Calculated properties

tetragonal Pb₂Pd [I4/mcm], at 1 GPa; DFT (PBE); density of states within about 0.2 eV of the Fermi level 0.482 states/eV per atom
monoclinic VTaO₅ [P2₁/m]; PET-MAD-S 1.6 (machine-learned potential); volume 13 Å³ per atom [lab value: VTaO5 (Pnma): volume 16.19 Å³/atom (diffraction)]
rhombohedral LuKS₂ [R-3m]; DFT (PBE); volume 25 Å³ per atom [lab value: volume 24.61 Å³/atom (301 K, diffraction)]
C15 LaNi2 [Fd-3m]; DFT (PBEsol); density of states within about 0.2 eV of the Fermi level 0.553 states/eV per atom
Re2SeTe3 [P3m1]; PBE+D3(BJ); density 9.974 g/cm³; mean distance to the nearest neighbour 2.635 Å; lattice constant a 3.520 Å; lattice constant c 12.94 Å; mean distance from the Re site to its 6 nearest neighbours 2.651 Å
trigonal PbGe₅C₆ [P3m1]; PBEsol+D3; mean electron mass 0.40 electron masses
hexagonal ordered W₀.₅Mo₀.₅Se₂ [P-6m2], -1.6% (0001) biaxial strain; PBE+D3(BJ); calculated smallest direct gap 1.500 eV [lab value: unstrained W0.5Mo0.5Se2 (alloy, P63/mmc): smallest direct gap 1.6 eV (80 K, reflectance)]
orthorhombic ordered AlP₀.₇₅As₀.₂₅ [Amm2], uniaxial strain ∥ [010]: -1.2%; DFT (r2SCAN); longest distance from P to its first shell of neighbours 2.390 Å; mean transverse strain 0.294 %
rhombohedral PI₃ [R-3]; PBE+D3(BJ) (remark: without LO-TO splitting); top optical phonon 289 cm⁻¹
anatase HfO₂; DFT (PBE) (remark: doubtful: it includes the strain energy of another functional's geometry); energy relative to the Pca21 structure -35.36 meV/atom
cubic In₂O [Pn-3m], at 2 GPa; RPBE; density of states within about 0.2 eV of the Fermi level 0.490 states/eV per atom
rhombohedral LaCsS₂ [R-3m], under +4.5% shear between [0001] and [1-100]; HSE06@PBE; calculated band gap 3.4 eV
monoclinic MoTiW₂O₈ [Cm]; DFT (r2SCAN); calculated band gap 0.0 eV
rhombohedral LiSbF₆ [R-3]; DFT (r2SCAN) (remark: doubtful); hole mass (harmonic mean over directions) 6.343 m_e
Sc2AgCuCl8 [P-4]; SevenNet-l3i5 (machine-learned potential); shear modulus (Hill average) 1.81 GPa; Young's modulus (Hill average) 4.81 GPa; elastic constant C11 6.32 GPa; elastic constant C12 2.22 GPa; elastic constant C13 5.42 GPa; elastic constant C33 10.96 GPa
tetragonal ordered Cd₀.₅Zn₀.₅S [P-4m2], uniaxial strain ∥ [100]: -1.5%; HSE06@PBE; calculated smallest direct gap 2.301 eV
monoclinic ordered Ta₀.₅Nb₀.₅N [P2/m]; DFT (LDA); energy of formation -1.4 eV per atom
trigonal AlGa₂BAs₄ [P3m1], uniaxial strain ∥ [1-100]: -3%; DFT (PBEsol); mean transverse strain 0.701 %
Fe3Ag [Pm-3m]; DFT (r2SCAN) (remark: doubtful); mean Fermi velocity 2.883 10⁵ m/s
Sr4IBr7 [Cm]; DFT (PBEsol) (remark: doubtful); hole mass (harmonic mean over directions) 1.992 m_e
tetragonal Sn₃CuO₄ [P4mm], +1.6% (001) biaxial strain; PBEsol+D3(BJ); density of states within about 0.2 eV of the Fermi level 0.226 states/eV per atom
orthorhombic TaTiGeSi₃ [C222]; r2SCAN+rVV10; density of states within about 0.4 eV of the Fermi level 0.265 states/eV per atom
LaScBiAlO6 [R3], +1.8% shear strain between [11-20] and [1-100]; PET-OMAD-S (machine-learned potential); energy relative to the unstrained cell 1.067 meV/atom; shear stress 1.282 GPa
hexagonal Rh₅B₄ [P6₃/mmc], at 6 GPa; PET-OMat-S (machine-learned potential); volume 11 Å³ per atom [lab value: Rh5B4 (P63/mmc) at ambient pressure: volume 10.72 Å³/atom (diffraction)]
monoclinic Ti₃NbO₈ [P2/m], under +4.5% shear between [010] and [001]; DFT (PBE); mean distance to the nearest neighbour 1.965 Å; shortest distance from O to its first shell of neighbours 1.930 Å; longest distance from O to its first shell of neighbours 2.065 Å
L12 Ag₃Mg, +1.5% (001) biaxial strain; optB88-vdW; density of states within about 0.2 eV of the Fermi level 0.285 states/eV per atom; mean Fermi velocity 12.67 10⁵ m/s; mean in-plane stress, positive in tension 1.043 GPa
Pt2Pd2GeNi [Pmmm]; DFT (PBEsol); density of states within about 0.2 eV of the Fermi level 0.875 states/eV per atom; spin polarisation near the Fermi level -37.44 %; largest spin moment on one atom 0.641 μB
β-BiI, ε = +2.25% along [100], all other strain components zero; PBE+D3(BJ); energy relative to the unstrained cell 1.329 meV/atom; uniaxial stress, positive in tension 0.478 GPa
HfVS₂Se₂, isolated sheet; WC (remark: doubtful); work function 5.4 eV
Ni21B6Ge2 [Fm-3m]; DFT (PBE); net moment 0.0 μB per atom
trigonal Mn₂Li₃NaF₁₂ [P-3]; PBE+U; energy of formation -2.9 eV per atom
monoclinic VZrHf₂O₈ [C2/m]; DFT (PBEsol); volume 10 Å³ per atom